Simulation summary

| crystal | space group | case | measured | functional | remark | result |
|---|---|---|---|---|---|---|
| orthorhombic Hf2BN | Cmcm | - | - | r2SCAN, from the Fermi surface | - | ⟨ħω_p⟩ 4.28 eV |
| tetragonal Hf4N5 | I4/m | (130) surface plane | - | DFT-r2SCAN | - | WF 2.62 eV |
| tetragonal AuTbSb2 | P4/nmm | - | - | DFT-r2SCAN | - | theoretical density 10.27 g cm⁻³; formation energy with respect to competing phases 62 meV per atom; DOS at EF 0.30 per eV per atom |
| orthorhombic Ti2CoO5 | Cmcm | - | thermal conductivity 3.045 W/(m K) (polycrystal, 295 K, transient plane source) | r2SCAN+U | without scattering by spins | κL along a at 300 K (BTE, r2SCAN+U) 9.33 W/m-K; lattice contribution to the thermal conductivity along b at 300 K (Peierls–Boltzmann equation, r2SCAN with a Hubbard U correction) 8.62 W/m-K; phonon thermal conductivity in the c direction at 300 K from the BTE with r2SCAN+U force constants 8.32 W/m-K; largest eigenvalue of κ_lat (r2SCAN+U, phonon BTE, T = 300 K) 9.33 W/m-K; average lattice thermal conductivity of the isotopically pure crystal at 300 K (BTE, r2SCAN+U) 8.77 W/m-K |
| monoclinic Al4Mo | Cm | - | - | DFT-r2SCAN | - | net magnetization 0.00 Bohr magnetons per atom |
| tetragonal Y3SiN | P4/mbm | - | - | DFT-PBEsol | - | net magnetization 0.09 Bohr magnetons per atom |
| orthorhombic Ta2Bi2CaO9 | Cmc21 | - | - | derived from AMSET without the carriers' screening of phonons (r2SCAN's bands fitted to HSE06's, with spin-orbit coupling), and from the phonons' Boltzmann equation (r2SCAN) | - | ZT_max (p-type, T = 600 K, κph scaled from 300 K) 0.121 |
| tetragonal ZnRh4Si2 | I4/mmm | - | - | DFT-r2SCAN | - | resistivity ρ at 300 K 14.4 μΩ cm |
| rhombohedral Gd2O3 | R-3 | - | Gd2O3 (Ia-3): formation enthalpy -1826.9 kJ/mol (298.15 K) | DFT-r2SCAN | - | E_f -3.69 eV per atom |
| tetragonal TiZrPb2O6 | I4mm | - | - | DFT-HSE06 | - | calculated smallest direct band-gap energy Eg,dir 3.86 eV |
| FeSi-type RuSi | P213 | - | - | PBEsol, with the gap widened to HSE06's | - | high-frequency dielectric constant with the band gap corrected to the HSE06 value 29.9; static relative permittivity εr with the bandgap opened to match HSE06 45.7 |
| monoclinic Pt2Y5O12 | C2/m | - | - | TASK | - | calculated electronic band gap 0.00 eV |